When PbCd5S2Se4 (Cm, no. 8) is calculated with HSE06@PBE, the calculated bandgap energy is 1.38 eV.

We ran DFT-r2SCAN on Li2TaNbO6 (R3) (+1.6% biaxial strain in the (0001) plane) (remark: doubtful) and found that its effective mass of electrons is 1.33 m0.

We ran DFT-HSE06 on cubic PbHfO3 (Pm-3m, no. 221) and found that its calculated bandgap energy is 3.52 eV. When PbHfO3 (perovskite, Pbam) is measured, the band gap is 3.4 eV (optical measurement).

We ran DFT-PBE on O1-NiO2 (P-3m1, no. 164) and found that its calculated lowest direct bandgap is 1.059 eV.